Relaxed structures from a DFT study of interstitial Pt in Pb2ZrTiO6 (R3m)

They can include metastable forms and reference structures, such as a clean host or a free molecule. Learned potentials proposed many of the starting structures, and made any amorphous part.

A periodic cell (O36Pb12PtTi6Zr6, charge +5, net moment 1 μB), relaxed in DD-RSH-CAM with forces of up to 0.13 eV/Å left:
61
Lattice="5.7339 -6.621 -4.7477 -2.867 8.2762 -4.7477 5.7339 6.621 4.7477" pbc="T T T"
O 2.953 0.174 -7.582
O 4.176 2.505 -7.585
Ti 3.066 1.595 -6.235
O 2.98 3.303 -5.323
O 1.495 5.887 -5.276
O 7.247 5.893 -5.317
O 5.633 -1.676 -5.228
O 4.35 0.86 -5.244
O 4.472 5.883 -4.964
Pb 2.995 -1.677 -4.783
Pb 5.672 3.13 -4.806
Pb 2.994 7.947 -4.845
Zr 2.685 4.799 -3.965
Zr 5.802 -0.075 -3.763
Zr 8.424 5.059 -3.822
O 1.144 4.093 -2.904
O 4.11 -0.764 -2.825
O 5.629 1.778 -2.805
O 4.236 4.104 -2.792
O 6.83 4.338 -2.836
Pb 5.282 5.973 -2.766
O 2.938 6.639 -2.784
O 1.519 9.023 -2.719
O 7.124 9.048 -2.692
O 4.286 9.091 -2.744
Pb 6.055 -3.418 -2.587
O 7.085 -0.968 -2.592
Pb 8.822 1.474 -2.589
Pb 2.953 1.43 -2.425
Pb -0.062 6.41 -2.397
Pb 2.997 11.488 -2.348
Pt 5.74 8.291 -1.608
Ti 2.934 -1.75 -1.539
Ti 8.682 -1.618 -1.48
Ti 2.69 8.23 -1.473
Ti 0.005 3.23 -1.393
Ti 5.652 3.187 -1.447
O 5.475 4.969 -0.554
O 2.736 -0.035 -0.508
O 8.597 0.039 -0.537
O 1.32 2.463 -0.456
O 4.209 2.495 -0.507
O 9.991 2.536 -0.5
O 7.05 2.567 -0.47
O 4.29 7.525 -0.509
O 7.206 7.488 -0.479
O 2.893 9.915 -0.452
O 4.432 12.242 -0.482
O 1.462 7.437 -0.404
Pb 0.293 -0.032 -0.188
Pb 3.019 4.796 -0.072
Pb 5.331 10.148 0.236
Zr 8.496 1.762 0.66
Zr 2.963 1.575 0.932
Zr 5.771 6.535 0.881
O 8.604 3.432 1.882
O 4.08 5.838 1.873
O 5.515 8.358 1.924
O 4.246 10.787 1.95
O 2.772 3.37 1.966
O 7.13 5.708 2.023

A periodic cell (O36Pb12PtTi6Zr6, charge +5, atomic moments summing to 0.9 μB), relaxed in r2SCAN with forces of up to 0.20 eV/Å left:
61
Lattice="5.7339 -6.621 -4.7477 -2.867 8.2762 -4.7477 5.7339 6.621 4.7477" pbc="T T T"
O 2.972 0.143 -7.582
O 4.175 2.51 -7.577
Ti 3.041 1.606 -6.269
O 3.001 3.316 -5.303
O 1.531 5.913 -5.288
O 7.27 5.895 -5.326
O 5.618 -1.673 -5.217
O 4.367 0.871 -5.242
Pb 2.994 -1.721 -4.886
Pb 5.653 3.132 -4.89
O 4.482 5.848 -4.942
Pb 3.008 7.997 -4.923
Zr 2.718 4.828 -3.965
Zr 5.78 -0.08 -3.792
Zr 8.441 5.026 -3.845
O 1.155 4.124 -2.879
O 4.064 -0.731 -2.837
O 5.636 1.762 -2.796
O 6.861 4.285 -2.815
Pb 5.34 5.987 -2.795
O 4.218 4.081 -2.738
O 2.939 6.642 -2.733
O 1.49 9.034 -2.7
O 4.254 9.097 -2.726
O 7.175 9.063 -2.696
Pb 5.949 -3.436 -2.612
Pb 8.758 1.526 -2.591
O 7.019 -0.985 -2.534
Pb 2.95 1.478 -2.482
Pb -0.078 6.472 -2.45
Pb 3.001 11.492 -2.415
Ti 2.928 -1.722 -1.56
Pt 5.766 8.295 -1.594
Ti 8.663 -1.641 -1.532
Ti 5.687 3.176 -1.457
Ti 2.69 8.217 -1.497
Ti 0.01 3.241 -1.41
O 2.731 -0.024 -0.494
O 8.58 0.033 -0.538
O 1.361 2.485 -0.451
O 4.231 2.493 -0.483
O 10.003 2.535 -0.475
O 7.097 2.559 -0.451
O 5.502 4.976 -0.529
O 4.307 7.517 -0.485
O 1.47 7.411 -0.373
O 7.24 7.469 -0.437
O 2.905 9.886 -0.411
O 4.45 12.233 -0.422
Pb 0.21 -0.052 -0.209
Pb 2.993 4.801 -0.159
Pb 5.366 10.182 0.221
Zr 8.568 1.698 0.729
Zr 2.933 1.586 0.899
Zr 5.767 6.524 0.899
O 8.597 3.438 1.895
O 4.048 5.848 1.857
O 5.532 8.362 1.934
O 2.76 3.38 1.973
O 4.233 10.759 2.017
O 7.063 5.667 2.114

A periodic cell (O36Pb12PtTi6Zr6, charge +5, atomic moments summing to 0.9 μB), relaxed in r2SCAN with forces of up to 0.15 eV/Å left:
61
Lattice="5.7339 -6.621 -4.7477 -2.867 8.2762 -4.7477 5.7339 6.621 4.7477" pbc="T T T"
O 4.232 2.322 -7.447
Ti 2.89 1.612 -6.294
O 7.095 5.543 -5.351
O 5.871 -1.643 -5.265
O 1.409 5.796 -5.259
O 4.086 0.685 -5.173
O 2.705 3.288 -5.197
O 4.282 5.795 -5.227
Pb 5.712 3.411 -4.852
Pb 0.44 3.078 -4.644
Zr 5.687 0.033 -3.826
Zr 8.566 4.955 -3.833
Zr 2.9 5.069 -3.849
O 7.096 3.883 -2.893
O 1.321 4.061 -2.872
O 7.304 9.143 -2.886
O 4.298 -1.057 -2.812
O 7.305 -0.76 -2.782
O 1.627 -0.736 -2.819
O 8.352 6.692 -2.786
O 2.616 6.766 -2.77
O 1.526 9.315 -2.75
O 4.333 4.155 -2.71
O 4.303 9.011 -2.677
O 5.455 1.661 -2.617
Pb 8.577 1.78 -2.615
Pb 5.538 -3.347 -2.451
Pb 2.915 1.714 -2.549
Pb -0.056 6.431 -2.507
Pb 5.705 6.67 -2.393
Pt 4.378 10.725 -1.565
Ti 8.423 -1.626 -1.512
Ti 2.949 -1.537 -1.506
Ti 5.754 3.33 -1.479
Ti -0.069 3.328 -1.443
Ti 2.78 8.128 -1.408
O 1.405 2.445 -0.561
O 5.987 5.02 -0.563
O 8.793 -0.096 -0.479
O 3.085 0.069 -0.523
O 7.147 2.399 -0.534
O 10.031 2.51 -0.497
O 4.114 7.22 -0.461
O 6.95 7.666 -0.53
O 4.334 12.457 -0.47
O 1.312 7.628 -0.403
O 3.002 9.827 -0.379
O 4.394 2.72 -0.199
Pb 2.731 4.915 -0.17
Pb 11.247 -0.087 -0.139
Pb 5.573 0.194 -0.086
Pb 8.563 4.991 -0.099
Zr 8.616 1.598 0.763
Zr 2.647 1.588 0.859
Zr 5.738 6.534 0.909
O 5.598 8.403 1.848
O 2.724 3.371 1.924
O 4.34 5.451 1.927
Pb 4.973 3.286 2.021
O 8.581 3.362 1.972
O 4.338 10.849 2.065

A periodic cell (O36Pb12PtTi6Zr6, charge +3, atomic moments summing to 0.9 μB), relaxed in r2SCAN with forces of up to 0.15 eV/Å left:
61
Lattice="5.7339 -6.621 -4.7477 -2.867 8.2762 -4.7477 5.7339 6.621 4.7477" pbc="T T T"
O 4.231 2.411 -7.498
Ti 2.917 1.625 -6.31
O 5.865 -1.667 -5.274
O 4.222 0.707 -5.288
O 4.345 5.706 -5.294
O 7.161 5.71 -5.348
O 1.481 5.818 -5.301
O 2.795 3.271 -5.238
Pb 5.718 3.422 -4.835
Pb 0.463 3.105 -4.679
Zr 5.698 0.025 -3.86
Zr 2.917 5.044 -3.884
Zr 8.589 4.973 -3.894
O 7.149 3.988 -2.869
O 8.565 6.715 -2.863
O 7.277 9.07 -2.886
O 4.261 -0.959 -2.837
O 7.268 -0.853 -2.824
O 5.684 1.733 -2.814
O 1.416 4.088 -2.825
O 4.417 4.128 -2.818
O 2.842 6.757 -2.847
O 4.307 9.023 -2.763
O 1.55 9.144 -2.834
Pb 8.516 1.812 -2.59
Pb 5.619 -3.318 -2.46
Pb -0.119 6.446 -2.505
Pb 2.869 1.744 -2.438
Pb 5.701 6.717 -2.425
Pt 4.391 10.719 -1.624
Ti 8.504 -1.626 -1.504
Ti 2.942 -1.549 -1.537
Ti -0.028 3.313 -1.477
Ti 5.727 3.316 -1.525
Ti 2.776 8.164 -1.508
O 7.186 2.427 -0.577
O 1.449 2.458 -0.555
O 7.111 7.505 -0.555
O 8.686 -0.075 -0.483
O 2.984 0.014 -0.527
O 4.364 2.497 -0.467
O 10.072 2.459 -0.535
O 5.866 4.924 -0.489
O 4.243 7.326 -0.547
O 1.424 7.458 -0.49
O 2.955 9.845 -0.461
O 4.388 12.429 -0.496
Pb 2.671 5.002 -0.156
Pb 5.596 0.139 -0.092
Pb 8.484 5.045 -0.108
Zr 8.648 1.619 0.739
Zr 2.76 1.595 0.881
Zr 5.708 6.611 0.869
O 2.868 3.409 1.849
O 8.649 3.365 1.941
Pb 5.142 3.521 1.861
O 7.307 5.798 1.908
O 5.766 8.389 1.89
O 4.27 5.686 1.954
O 4.387 10.791 1.992
Pb 5.574 6.549 4.591
